CaOs2Ge2 (space group I4/mmm)
functional: r2SCAN
density ρ: 10.41 g/cm^3
energy relative to competing phases: 55 meV/atom
cohesive energy (E_coh): 5.50 eV atom⁻¹
N(E_F): 0.51 per eV per atom

SbTeBr (space group Pnma)
functional: r²SCAN+rVV10
ΔH_f: -0.38 eV atom⁻¹

WU2 (space group P6/mmm)
functional: PBE
net magnetization: 0.00 Bohr magnetons per atom

KAs2Te (space group C2/c)
functional: HSE06
calculated direct band gap: 1.52 eV

Rh2MoNa3As3 (space group P21/m), pH: 7
functional: a Pourbaix diagram (r²SCAN, with tabulated energies of ions and oxides)
ΔG_pbx (pH 7, 1.23 V): 3.79 eV atom⁻¹
fraction of atoms, not counting oxygen and hydrogen, that pass into solution or the gas phase at pH 7 and a potential of 1.23 V: 78 %
PBR based on oxygen-containing solid products (pH 7, 1.23 V): 0.4

CuZrSiP (space group P4/nmm)
functional: r2SCAN
energy relative to competing phases: 18 meV/atom
N(E_F): 0.14 per eV per atom

NiLa3Sb4Te2 (space group P4/nmm)
functional: r2SCAN
net magnetization: 0.00 Bohr magnetons per atom

Ba2EuBiO6 (space group P-1)
functional: r²SCAN+rVV10
ΔH_f: -2.56 eV atom⁻¹

UNi2O6 (space group P312)
functional: HSE06
calculated direct band gap: 1.50 eV

VAuS2 (space group P63/mmc)
functional: r2SCAN
G: 51 GPa
Young's modulus (Y): 127 GPa

CeTh2O6 (space group P-3m1)
functional: r2SCAN
calculated energy gap: 2.21 eV

TiPb3O6 (space group R3)
functional: HSE06
average volume per atom: 19.1 Å^3/atom

CsUNbO6 (space group P21/c)
functional: r2SCAN
density ρ: 5.43 g/cm^3
energy relative to competing phases: -21 meV/atom
cohesive energy (E_coh): 6.32 eV atom⁻¹

GaPt2Mg2 (space group Immm)
functional: PBE
average volume per atom: 17.8 Å^3/atom

Al3NiSc3B2 (space group P-62m)
functional: r2SCAN
calculated energy gap: 0.00 eV

Ru2ThSi2 (space group I4/mmm)
functional: PBE
calculated energy gap: 0.00 eV